CaCO$_{3}$ [No. 59], constrained to the SrCO$_{3}$ lattice
functional: HSE06+BSE
binding energy E$_{b}$ of the lowest-energy direct exciton: 1.845 eV
energy of the first bright exciton: 5.497 eV
BSE refractive index at 589 nm: 1.796
experiment: unstrained CaCO3 (calcite): refractive index = 1.658 (at 589 nm, one index of a birefringent crystal)

MgPbF$_{4}$ [No. 63]
functional: HSE06+BSE
binding energy E$_{b}$ of the lowest-energy direct exciton: 0.873 eV
energy of the first bright exciton: 5.735 eV
BSE refractive index at 589 nm: 1.823

anatase (TiO$_{2}$), -1% uniaxial strain parallel to [100]
functional: HSE06+BSE
binding energy E$_{b}$ of the lowest-energy direct exciton: 0.367 eV
energy of the first bright exciton: 3.697 eV
optical absorption threshold at 10 per micron: 3.553 eV
optical reflectivity at a wavelength of 589 nm: 19.13 %
optical constant n at 589 nm: 2.555
experiment: TiO2 (I41/amd): exciton binding = 0.18 eV (for the direct exciton, relative to the direct gap, at 20 K, by photoemission and ellipsometry, on an n-doped single crystal); unstrained TiO2 (anatase, I41/amd): refractive index = 2.554 (at 589 nm)

Ca2BO3F [R-3c]
functional: HSE06+BSE
binding energy E$_{b}$ of the lowest-energy direct exciton: 1.552 eV
BSE refractive index at 589 nm: 1.453

C$_{2}$H$_{8}$FN$_{4}$O$_{4}$P [No. 9], -2.4% uniaxial strain parallel to [001]
functional: HSE06+BSE
binding energy E$_{b}$ of the lowest-energy direct exciton: 2.995 eV
energy of the first bright exciton: 4.816 eV
BSE refractive index at 589 nm: 1.700

cubic AlK$_{3}$F$_{6}$, Immm starting geometry
functional: G0W0+BSE
binding energy E$_{b}$ of the lowest-energy direct exciton: 1.741 eV
BSE refractive index at 589 nm: 1.391
experiment: AlK3F6 (I41/a): refractive index = 1.377 (at 589 nm)

RbBrCl$_{2}$ [No. 166]
functional: G0W0+BSE
binding energy E$_{b}$ of the lowest-energy direct exciton: 2.684 eV
energy of the first bright exciton: 4.370 eV

C11H17NS3 [P1]
functional: G0W0+BSE
binding energy E$_{b}$ of the lowest-energy direct exciton: 1.485 eV
BSE refractive index at 589 nm: 1.718

C$_{9}$H$_{7}$N$_{5}$ [No. 2]
functional: G0W0+BSE
binding energy E$_{b}$ of the lowest-energy direct exciton: 2.118 eV
energy of the first bright exciton: 4.718 eV
BSE refractive index at 589 nm: 1.738

NaNCO [Cmcm]
functional: evGW0+BSE
binding energy E$_{b}$ of the lowest-energy direct exciton: 3.381 eV
energy of the first bright exciton: 7.983 eV
BSE refractive index at 589 nm: 1.530

CsSbF$_{4}$ [No. 5]
functional: HSE06+BSE
binding energy E$_{b}$ of the lowest-energy direct exciton: 1.690 eV
energy of the first bright exciton: 3.988 eV
BSE refractive index at 589 nm: 1.723

Sr$_{2}$SOCl$_{2}$ [No. 5]
functional: HSE06+BSE
binding energy E$_{b}$ of the lowest-energy direct exciton: 1.845 eV